Simulation summary

high-temperature tetragonal niobyl phosphate, +1.6% biaxial strain in the (100) plane, other dimensions held | HSE06 | lowest optical phonon at the zone centre (negative if imaginary): 87.18 cm⁻¹
intermetallic Ru2Rh (I4/mmm, No. 139) | r2SCAN | resistivity from phonons at 300 K (in the basal plane): 7.792 μΩ cm | resistivity from phonons at 300 K (along c): 10.29 μΩ cm | electrons' mean free path at 300 K: 6.872 nm
LiSb3O4Cl2 (Amm2) | PBEsol | static dielectric constant: 37
intermetallic SrTaPt (P4/nmm, No. 129) | PBEsol | formation energy: -0.4 eV/atom
LiZnAs (P63/mmc) | PBEsol | elastic Debye temperature: 283.1 K
IrInO4 (P21/c) | PBEsol+SOC | density of states within about 0.4 eV of the Fermi level: 0.473 states/eV per atom
Ag2CdI4 (silver tetraiodocadmate) (I-42m, No. 121) | GFN1-xTB (tight binding) | lowest optical phonon at the zone centre (negative if imaginary): 36.90 cm⁻¹
indium aluminum antimonide (In4AlSb5) (I-4, No. 82) | PBEsol | formation energy: -0.1 eV/atom
NbMoSe3Te (P3m1, No. 156) | vdW-DF-cx | formation energy: -0.7 eV/atom
cobalt iodide (CoI3) (R-3, No. 148), at 6 GPa | DD-r2SCANH | computed band gap: 0.9 eV
MgCa3O4 (P-43m) | HSE06 | computed smallest direct gap: 4.420 eV
Ti2SiGeO8 (I-4m2, No. 119) | SevenNet-0 (machine-learned potential) | elastic constant C44: 40.05 GPa | Poisson's ratio (Hill average): 0.369 | longitudinal speed of sound in a polycrystal: 8.540 km/s | transverse speed of sound in a polycrystal: 3.886 km/s | elastic Debye temperature: 597.1 K
IrRhPt10 (C2/m), +1.5% biaxial strain in the (001) plane | PBEsol (remark: without LO-TO splitting) | highest zone-center phonon: 203 cm-1
Mg2AsN3 (Cmc2_1, No. 36), on the lattice of Mg2SbN3 | evGW@r2SCAN | computed band gap: 4.0 eV
Ba2Cu2CoO2S2 (I4/mmm) | PBEsol | volume: 16 Å³/atom
barium scandium ruthenium oxide (Ba2ScRuO6) (Fm-3m, No. 225) | r2SCAN (remark: not the ground state) | lowest optical phonon at the zone centre (negative if imaginary): 121.4 cm⁻¹
In3Ga2AlSb6 (C222) | r2SCAN | hole mass (harmonic mean over directions): 0.057 m_e
BaSr2CaTe4 (P2/m) | PBEsol | computed band gap: 1.4 eV
RbH2I (Pmmn, No. 59), on the lattice of CsH2I | HSE06 | computed band gap: 5.2 eV
intermetallic SrPd2Al3 (P6/mmm, No. 191), on the lattice of SrCu2Al3 | LDA | density of states within about 0.2 eV of the Fermi level: 0.614 states/eV per atom
Ga2Se3 (gallium sesquiselenide) (I4_1md, No. 109), +2.4% biaxial strain in the (001) plane | r2SCAN | static dielectric constant: 8
cadmium mercury zinc selenide (CdHgZn2Se4) (P-42m, No. 111) | PBEsol+D3(BJ) (remark: doubtful: the gap is so narrow that the bands may be inverted) | electron effective mass: 0.03 m_e
Ta3HfC4 (Pmmm), on the lattice of Ta3TiC4 | PBEsol | resistivity at 300 K: 14 μΩ cm
C49 HfSi2 (Cmcm) | HSEsol | volume: 16 Å³/atom [expt.: volume 16.23 Å³/atom (diffraction)]
actinium thallium selenide (AcTlSe2) (R-3m, No. 166) | PBE0-1/3 | computed band gap: 3.5 eV
NaGeNO (Pmmn, No. 59) | PBEsol | bulk modulus: 121 GPa
magnesium lanthanum gold phosphide (MgLaAuP2) (P3m1, No. 156) | r2SCAN | hole mass (harmonic mean over directions): 0.300 m_e | shear modulus (Hill average): 42.07 GPa | Young's modulus (Hill average): 107.3 GPa | elastic constant C11: 157.0 GPa | elastic constant C12: 48.20 GPa
gold calcium antimonide (AuCaSb) (F-43m, No. 216) | r2SCAN-L | density of states within about 0.4 eV of the Fermi level: 0.087 states/eV per atom
AgGaSe2 (silver gallium diselenide) (Pmn2_1, No. 31) | GAM | density of states within about 0.2 eV of the Fermi level: 0.062 states/eV per atom | energy relative to the I-42d structure: 73.74 meV/atom
TaSnSSe3 (P3m1) | r2SCAN+rVV10 | density of states within about 0.2 eV of the Fermi level: 0.515 states/eV per atom
scandium aluminum nitride (ScAl3N4) (Pm, No. 6), +3% biaxial strain in the (100) plane, other dimensions held | HSE06 | computed band gap: 4.4 eV
WTiSi3C5 (P3m1, No. 156), -0.8% uniaxial strain along [11-20] | PBEsol (remark: doubtful: the cells may differ in a second way, such as a distortion that only some of them made, so their differences needn't come from the stated change) | density of states within about 0.2 eV of the Fermi level: 0.270 states/eV per atom | energy relative to the unstrained cell: -1.080 meV/atom | uniaxial stress, positive in tension: -1.243 GPa